K7(P6O18)(NO3)·H2O (P1): theory against experiment

Volume: expt.: 14.69 Å³/atom (diffraction) | calculated: DFT-r2SCAN 14.65 Å³/atom